Computed values

## InGa2P3 [C222]
r2SCAN results
lowest optical phonon at the zone centre (negative if imaginary): 77.87 cm⁻¹

## Bi₂Te₃, 2D sheet, -1% biaxial strain in its plane
PET-OMat-S+D3(BJ) (machine-learned potential) results
energy relative to the unstrained cell: 1.237 meV/atom
mean in-plane stress, positive in tension: -0.613 N/m

## rhombohedral LaGaO3 [R-3c], +2.4% biaxial strain in the (0001) plane
PET-OMAD-S+D3(BJ) (machine-learned potential) results
remark: without LO-TO splitting
highest zone-center phonon: 633 cm⁻¹

## WIr3O8 [P2/m]
PET-OMat-S (machine-learned potential) results
remark: without LO-TO splitting
highest zone-center phonon: 735 cm⁻¹

## AlBN₂ [Cm, No. 8], +0.5% biaxial strain in the (001) plane
PW91 results
volume: 9.0 Å³ per atom

## MoSTe [R3m, No. 160], at 2 GPa
rSCAN results
calculated band gap: 0.32 eV

## GaAl₂BP₄ [P3m1, No. 156]
PBE results
formation energy: -0.32 eV per atom

## Ca2NF [P-3m1]
GLLB-SC results
calculated smallest direct gap: 4.056 eV

## ordered InP₀.₅As₀.₅ [P-4m2, No. 115], at 1 GPa
SevenNet-l3i5 (machine-learned potential) results
volume: 27.5 Å³ per atom

## 1T-HfS2 [P-3m1]
GW (G₀W₀@LDA) results
calculated band gap: 1.81 eV
measured: band gap = 2.0 eV (1T layered)

## ZnGeN₂ [Pmc2₁, No. 26]
PBEsol results
volume: 11.4 Å³ per atom
measured: ZnGeN2 (Pna21): volume = 11.40 Å³/atom (diffraction)

## Ba2HfZrO6 [Fm-3m], -3% biaxial strain in the (001) plane
PBE results
calculated smallest direct gap: 3.294 eV

## Ba₂TiTaO₆ [P4/mmm, No. 123], -2% biaxial strain in the (001) plane
PBEsol results
strain normal to the (001) plane: 1.357 %

## ordered Mg₀.₅Zn₀.₅O [P3m1, No. 156], +3% uniaxial strain along [0001]
PBEsol results
static dielectric constant: 7.7

## CoNiCu [C2, No. 5], -4.5% biaxial strain in the (010) plane, other dimensions held
AM05 results
density of states within about 0.2 eV of the Fermi level: 1.113 states/eV per atom
spin polarisation near the Fermi level: -70.99 %
largest spin moment on one atom: 1.452 μB
energy relative to the unstrained cell: 83.31 meV/atom
mean in-plane stress, positive in tension: -31.34 GPa

## TaS2, sheet
r2SCAN results
lowest optical phonon at the zone centre (negative if imaginary): 207.7 cm⁻¹

## YScAl2N4 [P2/m]
SevenNet-l3i5 (machine-learned potential) results
formation energy: -1.35 eV per atom

## AgSbS₂ [Pmmm, No. 47]
PBEsol results
remark: without LO-TO splitting
highest zone-center phonon: 285 cm⁻¹

## Al₂AsN [P4/mmm, No. 123], -1.5% uniaxial strain along [100]
PBE+D3(BJ) results
calculated band gap: 0.00 eV

## La₂SbO₂ [I4/mmm, No. 139]
r2SCAN results
volume: 23.0 Å³ per atom

## ordered ZnS₀.₆Se₀.₄ [Cm, No. 8], +2% uniaxial strain along [001]
PBE results
volume: 21.7 Å³ per atom

## ZrMoSi₂ [Pmm2, No. 25]
PBEsol results
lowest optical phonon at the zone centre (negative if imaginary): 167.0 cm⁻¹

## L12 LiAl₃, +1.5% uniaxial strain along [111], other dimensions held
CHGNet 0.3.0 (machine-learned potential) results
energy relative to the unstrained cell: 0.972 meV/atom
uniaxial stress, positive in tension: 1.343 GPa

## BaH₂ [Fm-3m, No. 225]
PBE results
density: 3.630 g/cm³
mean distance to the nearest neighbour: 2.746 Å
lattice constant a: 6.341 Å
mean distance from the H site to its 4 nearest neighbours: 2.746 Å
measured: BaH2 (Pnma): density = 4.16 g/cm³

## ZrNb2N3 [C2/m]
r2SCAN results
mean distance from the Zr site to its 6 nearest neighbours: 2.235 Å

## RhCo₂Ag [P3m1, No. 156]
r2SCAN results
magnetic moment: 1.08 μB per atom

## ideal beta-cristobalite GeO₂
LDA results
calculated band gap: 2.46 eV
measured: GeO2 (rutile, P42/mnm): band gap = 4.68 eV (10 K, optical absorption)

## ordered MgSn₀.₅Ge₀.₅O₃ [R3, No. 146], +1% uniaxial strain along [11-20]
rigid-ion Morse (force field) results
volume: 10.7 Å³ per atom

## Mg₃ScGaO₆ [R3m, No. 160]
PBE results
formation energy: -2.70 eV per atom

## FeCo₂ [P-3m1, No. 164]
PBEsol results
remark: doubtful
density of states within about 0.2 eV of the Fermi level: 1.099 states/eV per atom

## GdGa3O6 [Cm], +3.6% biaxial strain in the (001) plane, other dimensions held
PBE results
magnetic moment: 0.70 μB per atom

## Ni₃Al₄ [Cm, No. 8]
MACE-MPA-0 (machine-learned potential) results
bulk modulus: 110 GPa